Computed values

Formula & Symmetry & Case & Functional & Result & measured \\
\hline
ThIrZn & P$\bar{6}$2m & - & r2SCAN & volume 20 Å³/atom & - \\
Bi$_2$CuMnO$_6$ & P2$_1$/c & - & r2SCAN & volume 12 Å³/atom & - \\
Li$_2$CdSiS$_4$ & Pna2$_1$ & - & HSEsol & calculated band gap 4.1 eV & Li2CdSiS4 (Pmn21): band gap 3.76 eV \\
Ac$_2$NiO$_4$ & Immm & - & r2SCAN+U+rVV10 & largest atomic moment 1.61 μB; magnetisation 0.00 T; lead of parallel spins over the best other order -108 meV per magnetic atom & - \\
PaNS & P4/nmm & - & r2SCAN & formation energy -2.1 eV/atom & - \\
Ag$_2$MgSiSe$_4$ & I$\bar{4}$2m & - & r2SCAN+rVV10 & formation energy -0.6 eV/atom & - \\
W$_2$CrB$_5$ & Amm2 & - & r2SCAN & largest atomic moment 1.76 μB; magnetisation 0.26 T; size of the spin polarisation at Fermi level 1 %; lead of parallel spins over the best other order 58 meV per magnetic atom & - \\
NaTiO(PO$_4$) & Cc & - & r2SCAN & formation energy -2.8 eV/atom & - \\
CsAtF & I4/mmm & - & r2SCAN+rVV10 & density 5.79 g/cm³; energy above competing phases 10 meV/atom & - \\
LiYS$_2$ & R$\bar{3}$m & - & PBE & density 3.25 g/cm³; energy above competing phases -42 meV/atom; cohesive energy 4.86 eV/atom & - \\
CoMoCl$_5$ & C2/m & - & r2SCAN+U & density 3.22 g/cm³; energy above competing phases 20 meV/atom & - \\
Ni$_2$FeTaO$_6$ & R3 & transition: Néel & r2SCAN+rVV10 fit to orders & Curie-Weiss temperature by the fit to orders -179 K & - \\